Crystal; Symmetry; Theory; Result; measured
BiRbS2; R-3m, rhombohedral; HSEsol; "computed smallest direct band-gap energy E_g,dir 2.38 eV; computed band-gap energy (incl. SOC) 1.41 eV; theoretical density 5.36 g/cc; energy above the convex hull of competing phases -47 meV per atom"; band gap 1.36 eV (300 K, thermal gap)
C2N2Ni; C2/m, monoclinic; DFT (r2SCAN); computed smallest direct band-gap energy E_g,dir 1.71 eV; C2N2Ni (I41/amd): band gap 2.0 eV (powder, diffuse reflectance edge)
Cu2LiNaTe2; P4mm, tetragonal; hybrid DFT (HSE06); "computed smallest direct band-gap energy E_g,dir 1.87 eV; theoretical density 5.29 g/cc; energy above the convex hull of competing phases 22 meV per atom"; -
CaCd4Mn2O8; Immm, orthorhombic; DFT (r2SCAN); computed smallest direct band-gap energy E_g,dir 0.48 eV; -
LiNaTe; Pnma, orthorhombic; hybrid DFT (HSE06); computed smallest direct band-gap energy E_g,dir 3.23 eV; -
Sr2CuAlO4; P21/m; hybrid DFT (HSE06); computed smallest direct band-gap energy E_g,dir 2.83 eV; -
Ba2Br9Ca4Cl3; Pm, monoclinic; DFT (PBE); computed smallest direct band-gap energy E_g,dir 4.84 eV; -
α-ZrNI; Pmmn; hybrid DFT (HSE06); computed smallest direct band-gap energy E_g,dir 2.20 eV; -